Within DFT (PBE), the (110) surface plane of CoNiSi2 (P4/mmm, tetragonal) (11.8 Å film) is found to have a density of states within about 0.2 eV of the Fermi energy of 0.575 states/eV per atom.

Within mBJ, nitrogen replacing oxygen (next to 3 Mg and 3 Zn) in ordered Mg0.75Zn0.25O (R-3m, rhombohedral) (1 in 16) is found to have a M_tot per cell of 1 μB and a maximum local spin moment of 0.531 μB.

Within DFT (r2SCAN), a neutral vacancy on the aluminum sublattice (site 2 of 6) in GaAl6As5Sb2 (Cm, monoclinic) (42-atom cell) is found to have an average outward breathing displacement of the defect's nearest neighbours of -0.308 Å and a maximum atomic displacement in the host lattice of 0.378 Å.

In2GaP2As (Imm2, orthorhombic) was studied in revPBE, where its calculated E_gap equals 0.52 eV.

Nitrogen replacing carbon (site 2 of 2) in Si3CGe2 (Cm, monoclinic) (1 in 6) was studied in DFT (r2SCAN), where its lattice constant a equals 13.54 Å, its unit cell dimension b equals 3.635 Å, its unit-cell edge length c equals 8.607 Å, its average nearest-neighbor distance at the 4-coordinate dopant site equals 2.074 Å and its volumetric strain based on volume per atom equals -0.017 %.

Within PET-OMat-S (machine-learned potential), the (100) surface plane of GaPSe4 (I-4, tetragonal) (12.0 Å film) is found to have a surface formation energy of 0.25 J/m^2.

The (010) surface plane of YCoC2 (Amm2, orthorhombic) (11.3 Å film) was studied in PET-OMat-S (machine-learned potential), where its surface formation energy equals 2.28 J/m^2.

A neutral vacancy on the sulfur sublattice (site 4 of 4) in ordered W0.75Mo0.25S2 (Imm2, orthorhombic) (24-atom cell) was studied in PBE0@PBE, where its calculated maximum gap around the Fermi energy equals 1.426 eV and its calculated energy of the lowest unoccupied state relative to the highest occupied state equals 1.426 eV. As measured, W0.75Mo0.25S2 (alloy, P63/mmc) has a band gap of 2.27 eV (1 layer, 300 K, scanning tunnelling spectroscopy).

Bismuth replacing molybdenum in MoSe2 (P6_3/mmc, hexagonal) (under -3% of biaxial strain in the (0001) plane, 1 in 8) was studied in DFT (r2SCAN) (remark: doubtful: the moment doesn't fit the electron count, so bands are partly filled on this k-mesh), where its M_tot per cell equals 0.623 μB and its maximum local spin moment equals 0.057 μB.

Within PET-MAD-S 1.6 (machine-learned potential), hcp Mg is found to have a mean atomic volume of 22.8 Å³ per atom. Experiment gives it a volume of 23.79 Å³/atom (diffraction).

BiTaO4 (Pmn2_1, orthorhombic) was studied in DFT (PBEsol), where its lattice constant a equals 3.212 Å, its unit cell dimension b equals 11.42 Å, its unit-cell edge length c equals 4.565 Å, its ρ equals 9.005 g/cm³, its mean NN distance equals 2.047 Å and its average bond length from Ta to its 6 closest atoms equals 2.021 Å. In experiments on BiTaO4 (phase not stated), the density is 9.149 g/cm³ (from XRD lattice parameters).

A neutral vacancy on the sulfur sublattice (next to 4 Cd and 2 Pb) in PbCd4S5 (C2/m, monoclinic) (30-atom cell) was studied in hybrid DFT (HSE06), where its calculated maximum gap around the Fermi energy equals 0.612 eV and its calculated energy of the lowest unoccupied state relative to the highest occupied state equals 0.612 eV.

The (010) surface of Zn2Al3 (Immm) (14.2 Å film) was studied in PBE+D3, where its surface formation energy equals 1.22 J/m^2.

The (10-10) surface plane of Na2LiGa3S3Se3 (P31m, trigonal) (11.1 Å film) was studied in PET-OMAD-S (machine-learned potential) (remark: doubtful: the cells may differ in a second way, such as a distortion that only some of them made, so their differences needn't come from the stated change), where its surface formation energy equals 0.04 J/m^2.

KAuCl4 (I4/mcm) was studied in PET-OMAD-S+D3(BJ) (machine-learned potential), where its minimum optical phonon frequency ω_min at the Γ point (imaginary modes negative) equals 18.84 cm⁻¹.

The (010) surface plane of ordered W0.5Mo0.5 (Cmmm, orthorhombic) (9.0 Å film) was studied in r²SCAN+rVV10 (remark: doubtful: it includes the strain energy of another functional's geometry), where its surface formation energy equals 3.60 J/m^2.

BaLaCuBO5 (P4bm, tetragonal) was studied in SevenNet-l3i5 (machine-learned potential), where its mean atomic volume equals 13.4 Å³ per atom. When BaLaCuBO5 (P4bm) is measured, the volume is 12.96 Å³/atom (diffraction).

A neutral vacancy on the indium sublattice in InAlCTe (R3m, rhombohedral) (28-atom cell) was studied in vdW-DF2, where its density of states within about 0.4 eV of the Fermi energy equals 0.237 states/eV per atom.

AgAuS (Cmcm, orthorhombic) was studied in DFT (PBEsol), where its mean atomic volume equals 19.9 Å³ per atom.

A two-dimensional structure of ordered Sn0.5Ge0.5Sb2Te4 (C2/m, monoclinic) (1 layer) was studied in PET-MAD-S 1.6 (machine-learned potential) (remark: doubtful: it includes the strain energy of another functional's geometry), where its formation energy equals -0.13 eV atom⁻¹.

Within DFT (PBEsol), BN (P-6m2, hexagonal) is found to have a calculated smallest valence-to-conduction band gap at the same k-point of 4.348 eV. As measured, BN (hexagonal (h-BN), P63/mmc) has a smallest direct gap of 6.4 eV (film, 300 K, photocurrent spectroscopy).

Boron replacing silicon (site 3 of 3) in ordered Sn0.2Si0.3Ge0.5 (Cm, monoclinic) (1 in 9) was studied in DFT (PBEsol), where its calculated energy of the lowest unoccupied state relative to the highest occupied state equals 0.000 eV.

CaCdGeP2 (P63mc) was studied in DFT (PBE) (remark: doubtful: the gap is so narrow that the bands may be crossed or inverted), where its calculated smallest valence-to-conduction band gap at the same k-point equals 0.091 eV.

Within DFT-LDA, indium replacing molybdenum (next to 6 Te) in ordered MoS0.5Te1.5 (P-3m1, trigonal) (1 in 12) (remark: doubtful) is found to have a M_tot per cell of 0.001 μB and a maximum local spin moment of 0.000 μB.